At the DFT (PBEsol) level, orthorhombic LaThPbSb (space group Cmm2) shows a V/N of 33.0 Å3/atom.
In experiments on TmCuSi (P63/mmc), the volume is 17.69 Å³/atom (diffraction). According to DFT (r2SCAN), TmCuSi (space group P-6m2) (no spin) has a V/N of 18.0 Å3/atom.
According to r²SCAN+rVV10, hexagonal SrAlSi (space group P-6m2) has a V/N of 24.7 Å3/atom.
According to DFT (r2SCAN), tetragonal TlBi(PO4)2 (space group I-4m2) has a V/N of 12.6 Å3/atom.